Simulation summary

compound; space group; system; theory; remark; calculated E_g [eV]; observed
AgCuBi2O4; P-6m2; on the lattice of Y2CuAgO4; evGW0@r²SCAN; -; 0.97; -
Co3V; I4/mmm; on the lattice of VPd3; DFT (PBEsol); doubtful; 0.00; -
PbSrGeSe4; Ama2; -; DFT-LDA; -; 1.25; -
Pb4S3Se; Amm2; -; GLLB-SC; -; 2.02; -
MgSnPb2Te4; R-3m; -; OFR2; -; 0.53; -
Ba4SbBr5; C2/m; -; r2SCAN meta-GGA; -; 1.99; -
CaSr2BaS4; Cmmm; -1% biaxial strain in the (001) plane; HSE06 hybrid DFT; -; 3.19; -
AlPdMg2; P63/mmc; -; HSE06 hybrid DFT; -; 0.00; -
corundum-type In2O3; R-3c; +1.5% shear strain between [0001] and [1-100]; GLLB-SC; -; 3.00; unstrained In2O3 (rhombohedral (corundum-type), from the matched diffraction card and hexagonal indexing, R-3c): optical gap 3.08 eV (powder, UV-visible absorption)
ordered WS1.5Se0.5; Cm; -1.2% biaxial strain in the (100) plane; rev-vdW-DF2; -; 1.00; -
MgSn2Pb2S5; R3m; -; HSE06 hybrid DFT; -; 0.30; -
Cd2SnCaO4; Pmm2; -; HSE06 hybrid DFT; -; 1.89; -
IrCo3Fe2Ti6; I4mm; -; rev-vdW-DF2; -; 0.00; -
ordered GaSb0.25As0.75; Cm; +1.5% uniaxial strain along [001]; B3LYP; -; 0.65; GaSb0.25As0.75 (alloy, F-43m): band gap 1.08 eV (film, 300 K, photoemission)
BaCu2O4; I41/a; -; HSE12s; -; 2.32; -
Nb2Se5; Pmmn; -; HISS; -; 1.23; -
SnPbMgTe3; P3m1; +1.5% uniaxial strain along [0001]; r²SCANh; -; 0.48; -
CuMnLi14O9; P3; -; r²SCAN+rVV10; doubtful: the run may have ended in a false, metastable or unconverged electronic or spin state; 0.00; -
AlAuLa; P-6m2; -; HSE06 hybrid DFT; -; 0.00; -
Al6Cu3Ir; P3m1; -; WC; -; 0.00; -
C20H12F2N4O4; C2/c; -; TM; -; 1.54; -
WCo2; Fd-3m; spins ferromagnetic; WC; -; 0.00; -
WAsBi; I4/mmm; -; DFT-LDA; -; 0.00; -
CuPtPTe2; Cmc21; +1% biaxial strain in the (100) plane; DFT (PBEsol); -; 0.00; -